First-principles data

Calculations on CrNbSi (P-62m) with PBE yield a formation energy of -0.51 eV per atom. Calculations on mercurous sulfate (Hg2SO4) (C2/c) with r2SCAN+rVV10 yield a formation energy of -1.05 eV per atom. Experiment gives Hg2SO4 (P2/c) a formation enthalpy of -740 kJ/mol (298.15 K, CODATA evaluation of measurements). With r2SCAN, we obtain for SnRbIO6 (P312) a formation energy of -1.18 eV per atom. With PBE, we obtain for GaFeRh2 (Fm-3m) a formation energy of -0.42 eV per atom. With r2SCAN+rVV10, we obtain for Cs6Na2Te (Fm-3m) a formation energy of -0.35 eV per atom. With r2SCAN+rVV10, we obtain for BaCdBiP (P4/nmm) a formation energy of -0.73 eV per atom. With r2SCAN, we obtain for Ca2SrN2 (P-3m1) a formation energy of -0.82 eV per atom. With r2SCAN, we obtain for silver(II) oxide (AgO) (C2) a formation energy of -0.12 eV per atom. Experiment gives Ag2O2 (P21/c) a formation enthalpy of -24.3 kJ/mol (single crystal, 298 K). Calculations on Zn3Li2NaP3 (Imm2) with r2SCAN+rVV10 yield a formation energy of -0.53 eV per atom. Calculations on CsAuZn2 (R-3m) with LDA yield a formation energy of -0.19 eV per atom. Calculations on OsMnB4 (P-6m2) with PBE yield a formation energy of -0.32 eV per atom. With r2SCAN, we obtain for NaTiO4B (Pnma) a formation energy of -2.79 eV per atom. Calculations on Ba(N3)2 (I422) with r2SCAN yield a formation energy of -0.22 eV per atom. As measured, Ba(N3)2 (monoclinic, P21/m) has a formation enthalpy of -22.3 kJ/mol (298 K). With r2SCAN, we obtain for lithium tetraborate (Li2B4O7) (I4_1cd) a formation energy of -2.59 eV per atom. Measurements on Li2B4O7 (I41cd) find a formation enthalpy of -804 kcal/mol (298 K). With rev-vdW-DF2, we obtain for PtLa2I2 (R-3m) a formation energy of -1.35 eV per atom. Calculations on Li2S (Pnma) with r2SCAN yield a formation energy of -1.45 eV per atom. As measured, Li2S (Fm-3m) has a formation enthalpy of -106.7 kcal/mol (298 K). Calculations on tantalum oxynitride (TaON) (I4_1md) with HSE06+D3 yield a formation energy of -1.92 eV per atom. With r2SCAN, we obtain for TaCuS2 (P6_3/mmc) a formation energy of -0.86 eV per atom. Calculations on Sc3Al2C2O2N (R-3m) with r2SCAN yield a formation energy of -1.96 eV per atom. Calculations on Rh2MgPu (Fm-3m) with r2SCAN yield a formation energy of -0.58 eV per atom. With PBEsol, we obtain for IrBaRbH6 (F-43m) a formation energy of -0.56 eV per atom. Calculations on molybdenum ditelluride (MoTe2) (R3m) with HSE06+D3 yield a formation energy of -0.33 eV per atom. As measured, MoTe2 (P21/m) has a formation enthalpy of -84 kJ/mol (powder, 298.15 K, quoted from O'Hare and Hope). With r2SCAN, we obtain for palladium tetrafluoride (PdF4) (Fdd2) a formation energy of -1.36 eV per atom. Calculations on Sr3Al2O5Te (P213) with r2SCAN yield a formation energy of -2.99 eV per atom. Calculations on TlPd2Ca (Fm-3m) with r2SCAN yield a formation energy of -0.53 eV per atom. With PBEsol, we obtain for YPaIr2Ge4 (Immm) a formation energy of -0.78 eV per atom. Calculations on rubidium auride (RbAu) (P6_3/mmc) with r2SCAN+rVV10 yield a formation energy of -0.26 eV per atom. Calculations on V2B2C (R-3m) with r2SCAN yield a formation energy of -0.64 eV per atom. With r2SCAN, we obtain for Pt2Au (P63mc) a formation energy of 0.05 eV per atom. With r2SCAN, we obtain for ZnMn2As2 (P2/m) a formation energy of -0.31 eV per atom. With r2SCAN, we obtain for Al6AuDy2Si4 (R-3m) a formation energy of -0.44 eV per atom. With r2SCAN+rVV10, we obtain for monoclinic rubidium dihydrogen phosphate (P2_1/m) a formation energy of -1.98 eV per atom. As measured, RbH2PO4 (I-42d) has a formation enthalpy of -1569.7 kJ/mol (298 K).